First-principles data

Within PBE0, mixed-valence perovskite CsAuCl$_{3}$ is found to have a V/N of 32.9 Å3/atom. Measurements on it find a volume of 30.49 Å³/atom (diffraction).
Within r²SCAN+D4, L21 Rh$_{2}$CuSn is found to have a V/N of 14.4 Å3/atom. In the lab, it shows a volume of 14.51 Å³/atom (diffraction).